r²SCAN predicts that alpha-ThSi2-type LaGe2 [I41/amd] has a DOS within ~0.2 eV of E_F of 0.371 states/eV per atom. r2SCAN+D3(BJ)-ATM predicts that CsRb2MgI5 [Immm] (remark: doubtful) has a hole effective mass (harmonic mean over directions) of 1.382 m_0. WC gives ZrCo2P2 [P-3m1] a lowest optical phonon frequency at Γ (imaginary shown as negative) of 174.9 cm⁻¹. r2SCAN+SOC predicts that Au3AgCu2 [P4/mmm] has a DOS within ~0.2 eV of E_F of 0.293 states/eV per atom. r2SCAN+rVV10 gives NbRh2Al [P4/mmm] (lattice fixed to that of MoRh2Al) a basal-plane resistivity scaling figure of merit (ρ_0λ) of 7.953 10⁻¹⁶ Ω m² and a ρ × λ parallel to the c axis of 8.448 10⁻¹⁶ Ω m². WC predicts that ordered Ga0.2Al0.8P [I-4m2] has a computed minimum direct energy gap of 1.548 eV. PBEsol predicts that MgZnGeS4 [I-4] has a cell length a of 5.374 angstrom, a c lattice constant of 10.28 angstrom, a ρ_calc of 3.250 g/cm³, a nearest-neighbor distance averaged over all atoms of 2.280 angstrom and an average distance d_avg from S to the 3 nearest atoms of 2.341 angstrom. Measurements on unstrained Ba3Sc2Cu2O5S2 (I4/mmm) find a band gap of 3.27 eV (powder, diffuse reflectance). HSE06 gives Ba3Sc2Cu2O5S2 [I4/mmm] (uniaxial strain ε = -0.75% along [001]) a computed minimum direct energy gap of 2.985 eV.